PdZnAgCu (P4mm, no. 99) by PET-OMAD-S (machine-learned potential) => shear modulus (VRH average) 30.90 GPa, Hill-averaged Young's modulus 86.27 GPa, elastic constant C11 142.7 GPa, elastic constant C12 133.1 GPa, elastic constant C13 136.5 GPa, elastic constant C33 152.1 GPa
Cd₂HgTe₃ (Imm2, no. 44) by GGA-PBEsol => volume 34 Å³/atom
CdS (P4₂/mnm, no. 136) by GW (G0W0@HSE06) => theoretical minimum direct band gap 2.618 eV [measured: CdS (P63mc): band gap 2.42 eV]
Ti₂NbAl₃ (Cmmm, no. 65) by GGA-PBEsol (remark: without LO-TO splitting) => ω_max(Γ) 320 cm-1
RuCuAl₂ (Cm, no. 8) by SevenNet-0 (machine-learned potential) (remark: doubtful: it relaxed to a cell whose proportions differ from the given one's by over 8%) => K0 148 GPa
NaAgS (P4/nmm, no. 129) by B3PW91 => theoretical minimum direct band gap 1.694 eV
Sc2Cu2C (R-3m) by vdW-DF2 => theoretical band-gap energy 0.0 eV
ordered Nb₀.₇₅Ta₀.₂₅ (Fm3̄m, no. 225) by DFT-LDA (remark: without LO-TO splitting) => ω_max(Γ) 214 cm-1
Sb₃S₂ (I4/mmm, no. 139) by vdW-DF2 (remark: without LO-TO splitting) => ω_max(Γ) 199 cm-1
Cd₃Hg₂Zn₃S₈ (P3m1, no. 156), biaxial ε∥ = -1%, (0001) plane by PET-MAD-S 1.6+D3(BJ) (machine-learned potential) => E_strained − E_unstrained 1.433 meV per atom, mean biaxial stress (tension positive) -1.010 GPa
Ti₂TaAl₃ (Cmmm, no. 65) by N12 => volume 16 Å³/atom
TaNb2Ru (F-43m) by r²SCAN => DOS within ~0.2 eV of EF 0.588 states/eV per atom, mean Fermi speed 5.101 10⁵ m/s, unscreened plasma energy averaged over polarisation directions 5.822 eV, (ρλ)_avg over directions 9.607 10⁻¹⁶ Ω m²